Simulation summary

Crystal; Symmetry; Case; experimental value; Method; Remark; Electron band mass [m₀]
NaCs3BrICl2; P4/mmm; -; -; PBEsol; -; 0.45
Br6 Cs1 Ge2 K1; Pm; [100] axis strained uniaxially by -1%; -; PBEsol; -; 0.52
La3YO6; Cm; -; -; LDA; -; 1.17
GeHf5N8; Pm; -; -; PBEsol; doubtful; 0.44
Mo1 S4 Se2 W2; P3m1; [0001] axis strained uniaxially by -2%; -; PBE+D3(BJ); doubtful; 0.63
h-BN; P6₃/mmc; -; -; optB88-vdW; -; 0.52
Y2ScInN4; Pmmm; +6.75% shear strain between [100] and [010]; -; PBEsol; -; 0.18
barium lead hafnium oxide (BaPbHf₂O₆); P4/mmm; +4.5% shear deformation between [110] and [001]; -; PBEsol; -; 0.86
cubic perovskite SrTiO₃; -; [110] axis strained uniaxially by -1.2%; SrTiO3 (Pm-3m): electron mass 1.8 mₑ (roughly, a density-of-states mass, at light doping, below 9 K, from the electronic specific heat, on Nb-doped single crystals); PBE; -; 0.59
CuAu-ordered Ga₂PAs; P4̄m2; -; -; PBE; -; 0.05
gahnite (ZnAl₂O₄); -; (001) biaxial strain, ε = +1.2%; -; rSCAN; -; 0.37
cubic Sr₂NiWO₆; Fm3̄m; -; -; PBEsol; doubtful; 0.66
orthorhombic SiSe₂; Ibam; under biaxial strain of +1% in the (100) plane, other dimensions fixed; -; rev-vdW-DF2; -; 0.60
indium sulfide (InS); -; 2D sheet, uniaxial strain of +1.5% in the sheet plane, transverse to the shortest primitive vector, no Poisson relaxation; -; PBE; -; 0.24
barium magnesium bromide (Ba₂MgBr₆); P3̄m1; -; -; PBE; -; 0.43
calcium niobium oxide (CaNb₂O₆); R3; -; -; PBEsol; -; 2.35
gallium aluminum antimonide (GaAl₂Sb₃); Imm2; [010] axis strained uniaxially by -2%; -; AM05; doubtful; 0.15
N8 Si3 Sn3; Pm; -; -; LDA; -; 0.32
cubic perovskite RbZnF₃; -; (111) biaxial strain, ε = +0.5%; -; PBE; -; 0.42
Rb2Ca2Cl5Br; Cmmm; on the lattice of Cs2Ca2Cl5Br; -; rev-vdW-DF2; -; 0.41
Cs2Al2SO3; R-3m; -0.75% biaxial strain in the (0001) plane; -; PBE; -; 0.34
BaNi2As2O8; R-3; -; -; TPSS; doubtful; 0.43
Ge3 Hf1 O9 Ti2; P4mm; -; -; PBE; -; 0.43
Ba1 Bi1 Na1 O6 Ti1; F4̄3m; 12 GPa; -; PBE+U; -; 0.37